Computed values

PBE+D3(BJ) gives a (110) film of InSb (about 12 Å thick, with P for the outermost Sb) an ionization energy of 4.6 eV.
PBEsol+D3 gives the neutral V<sub>Se</sub> defect (site 5 of 5) in cadmium mercury beryllium selenide CdHgBe<sub>3</sub>Se<sub>5</sub> (space group #44) (50-atom cell) a calculated widest gap near the Fermi level of 1.316 eV and a calculated gap between filled and empty levels of 1.316 eV.
DFT (r2SCAN) predicts that the Zr<sub>Ti</sub> defect (site 1 of 2) in titanium tantalum silicide Ti<sub>3</sub>TaSi<sub>8</sub> (space group #8) (1 in 6) (remark: doubtful: it includes the strain energy of another functional's geometry) has a substitution energy of -0.1 eV.
DFT (r2SCAN) predicts that BaS<sub>2</sub>Te(100) (space group #113) (7.2 Å film) has a calculated band gap of 1.8 eV.
Experiment gives bulk GaN (hexagonal, P63mc) a band gap of 3.44 eV (298 K). hybrid DFT (HSE06) gives B1 gallium nitride(001) (10.7 Å film) a calculated band gap of 0.9 eV.
SevenNet-l3i5 (machine-learned potential) gives F<sub>3</sub>La<sub>2</sub>N<sub>3</sub>Y<sub>2</sub> (space group #6) a shear modulus (Hill average) of 24.80 GPa, a Young's modulus (Hill average) of 67.82 GPa and a Poisson's ratio (Hill average) of 0.368.
Experimentally, CdS (phase not stated) has an ionisation energy of 6.7 eV (single crystal, (110) face, 1x1 surface). DFT (r2SCAN) predicts that a (110) slab of hawleyite (cadmium sulfide) (12.4 Å film) has an ionization energy of 6.2 eV.
WC gives the neutral V<sub>F</sub> defect in cubic cadmium fluoride (24-atom cell, Cd-rich) (remark: doubtful) a formation energy of 0.9 eV.
HSE06@PBE predicts that an ultrathin sheet of SSeZr has an ionization energy of 6.3 eV.
DFT-LDA gives GeC7 (space group P-43m) a density of 4.674 g/cm³, a mean distance to the nearest neighbour of 1.634 Å, a lattice constant a of 3.818 Å, a mean distance from C to its 4 nearest neighbours of 1.637 Å and a mean distance from Ge to its 4 nearest neighbours of 1.804 Å.
PBEsol+D3 predicts that ordered In<sub>0.5</sub>Ga<sub>0.5</sub>P(11-20) (space group #156) (10.0 Å film) has an ionization energy of 5.3 eV.
DFT (PBEsol) gives the Ga<sub>Zn</sub> defect (site 2 of 5) in ordered Mg<sub>0.125</sub>Cd<sub>0.25</sub>Zn<sub>0.625</sub>O (space group #156) (1 in 15) a substitution energy of -1.3 eV.
HSE06@PBE gives the (100) surface of beta-Ga2O3 (space group C2/m) (6.0 Å film) an ionization energy of 8.3 eV.
DFT-LDA gives ordered RbH<sub>2</sub>Zn<sub>0.5</sub>Cd<sub>0.5</sub>OI<sub>3</sub> (space group #1) an electron effective mass of 0.29 electron masses.
Measurements on AlN (P63mc) find an electron affinity of 1.9 eV. HSE06@PBE predicts that 3C-aluminum nitride(110) (7.7 Å film) has an electron affinity of 2.8 eV.
DFT (PBEsol) gives a (100) slab of sodium copper selenide NaCuSe (space group #129) (8.1 Å film) an ionization energy of 3.4 eV.
DFT (PBEsol) gives the Ga<sub>Au</sub> defect in pyrite-type gold diantimonide (1 in 8) a substitution energy of 0.4 eV.
DFT (PBEsol) gives the (11-20) surface of TiCuAl3 (space group P3m1) (4.2 Å film) a work function of 4.2 eV.
Experimentally, InTe (tetragonal TlSe-type, I4/mcm) has a band gap of 0.4 eV (77 K, scanning tunnelling spectroscopy). PBE+D3 predicts that indium monotelluride (InTe) (space group #187) has a calculated smallest direct gap of 0.227 eV.
DFT (PBEsol) predicts that the neutral Si<sub>Ge</sub> defect in CGeSi<sub>2</sub> (space group #115) (32-atom cell) has a density of states within about 0.4 eV of the Fermi level of 0.199 states/eV per atom.
DFT (PBEsol) predicts that NiAg3 (space group Pm-3m) has a mean Fermi velocity of 4.754 10⁵ m/s.
DFT (PBEsol) gives CGeSiSn(11-20) (space group #160) (3.8 Å film) an electron affinity of 4.0 eV.
DFT (r2SCAN) predicts that SnGe (space group Fmmm) (under +3% of biaxial strain in the (001) plane) has a density of states within about 0.4 eV of the Fermi level of 0.416 states/eV per atom.
DFT (PBEsol) predicts that the Ni<sub>Si</sub> defect in niobium disilicide (NbSi<sub>2</sub>) (space group #151) (1 in 18) (remark: doubtful: the average over energy may be far from the value at the Fermi level itself, and can even change the other way) has a density of states within about 0.4 eV of the Fermi level of 0.373 states/eV per atom.
DFT (PBEsol) gives intermetallic AuAgIn(110) (space group #216) (11.3 Å film) a density of states within about 0.2 eV of the Fermi level of 0.396 states/eV per atom.
DFT (PBEsol) gives rhombohedral antimony(0001) (3.7 Å film) a mean distance to the nearest neighbour of 2.937 Å, a distance between the film's outermost nuclei of 1.547 Å and a shortest distance between two atoms of 2.937 Å.
DFT (PBE) predicts that intermetallic RuCuAl<sub>4</sub>(11-20) (space group #166) (6.2 Å film) has a mean distance to the nearest neighbour of 2.484 Å, a distance between the film's outermost nuclei of 4.295 Å and a shortest distance between two atoms of 2.453 Å.
DFT (PBEsol) predicts that ordered ScCoSn<sub>0.5</sub>Si<sub>0.5</sub> (space group #42) has a magnetic moment of 0.0 μB per atom.
RPBE predicts that ordered Zr<sub>0.5</sub>Ti<sub>0.5</sub>Si(100) (space group #31) (7.5 Å film) (remark: doubtful: it includes the strain energy of another functional's geometry) has a surface energy of 1.7 J/m².
DFT (PBE) predicts that the (11-20) surface of Ni2SbTe2 (space group P63/mmc) (3.9 Å film) has a surface energy of 0.5 J/m².
DFT (PBEsol) gives Br<sub>2</sub>Cl<sub>3</sub>Cs<sub>3</sub>IRb<sub>3</sub> (space group #35) (remark: doubtful) a hole mass (harmonic mean over directions) of 1.379 m_e.
MACE-MPA-0 (machine-learned potential) gives ilmenite-type calcium stannate(0001) (20.3 Å film) a surface energy of 0.9 J/m².